Computed values

crystal & symmetry & functional & result & lab value \\
\hline
NiO(OH) & No. 36 & HSE & computed Eg (direct) 2.59 eV; density ρ 4.64 g cm⁻³ & NiO(OH) (β): density = 4.62 g/cm³ (powder, X-ray diffraction) \\
Co2AlSi2 & P-3m1 & r²SCAN & magnetization M 0.0 Bohr magnetons per atom & - \\
MnFe2O4 & I-42m & r²SCAN+U & average volume per atom 14 A^3/atom & MnFe2O4 (Fd-3m): volume = 10.96 Å³/atom (diffraction) \\
Mn2GaS4 & No. 227 & r²SCAN & density ρ 3.84 g cm⁻³; formation energy ΔEcp relative to the most competing phases 35 meV per atom; cohesive energy 3.93 eV atom⁻¹; DOS at EF 0.33 per eV per atom & - \\
ScSbO4 & No. 119 & HSE & computed Eg (direct) 4.95 eV & - \\
Y2GeI2 & No. 164 & GGA-PBE & formation enthalpy -1.3 eV atom⁻¹ & - \\
KRuO3 & No. 221 & HSE & computed band gap Eg 1.4 eV & - \\
BaSbO3 & No. 225 & r²SCANh & computed Eg (direct) 2.77 eV; density ρ 6.73 g cm⁻³; formation energy ΔEcp relative to the most competing phases 82 meV per atom & smallest direct gap = 2.54 eV (breathing-distorted cubic perovskite, powder, 300 K, diffuse reflectance spectroscopy) \\
LiMn2FeC & P4/mmm & r²SCAN & maximum atomic magnetic moment μ_max 3.43 Bohr magnetons; magnetization 0.00 T; abs(P(EF)) 0.0 %; magnetic energy difference ΔE = E_other − EFM (lowest-energy other order) -22.5 meV per magnetic atom & - \\
Co2As2O7 & Amm2 & r²SCAN+U & density ρ 4.26 g cm⁻³ & - \\
MgMn2Bi2 & No. 134 & r²SCAN+rVV10 & magnetization M 0.0 Bohr magnetons per atom & - \\
VMnGe & No. 189 & r²SCAN & density ρ 6.86 g cm⁻³; formation energy ΔEcp relative to the most competing phases 29 meV per atom; cohesive energy 4.20 eV atom⁻¹; DOS at EF 0.43 per eV per atom & - \\